ordered In0.75Al0.25Te [Cmcm, #63] by DFT-PBE (remark: doubtful: the gap is so narrow that the bands may be inverted) → electron effective mass 0.56 m_e
MnCoB4 [Pmm2, #25] by MACE-MPA-0 (machine-learned potential) (remark: doubtful: it relaxed to a cell whose proportions differ from the given one's by over 8%) → lowest zone-center optical phonon frequency (negative if imaginary) 216.9 cm-1
umangite (Cu3Se2) by DFT (LDA) → DOS near EF (about ±0.4 eV) 0.562 states/eV per atom
dhcp Al [P63/mmc], (0001) surface, 7.1 Å film by EAM (force field) → surface energy γ 0.6 J/m2; vs observed: Al (Fm-3m): mean surface energy 0.98 J/m² (solid-vapor surface)
211 MAX phase Zr2AlC, neutral antisite zirconium on the aluminum sublattice (Zr_Al), relative to the pure elements, supercell of 32 atoms by rev-vdW-DF2 (remark: doubtful: it includes the strain energy of another functional's geometry) → formation energy 1.0 eV
NbMoS2Se2 [P-6m2, #187] by optB88-vdW → DOS near EF (about ±0.4 eV) 0.489 states/eV per atom
omega-phase titanium, hafnium substitutional (Hf_Ti) (11-fold site), doped with 11.1% hafnium by rSCAN → DOS near EF (about ±0.4 eV) 0.950 states/eV per atom
collapsed tetragonal Ca122 (100) surface, d_slab = 7.9 Å by DFT (LDA) (remark: doubtful) → vacuum work function 4.1 eV; vs observed: CaFe2As2 (122-type iron arsenide, I4/mmm): work function 2.7 eV ((001) face, photoemission spectroscopy)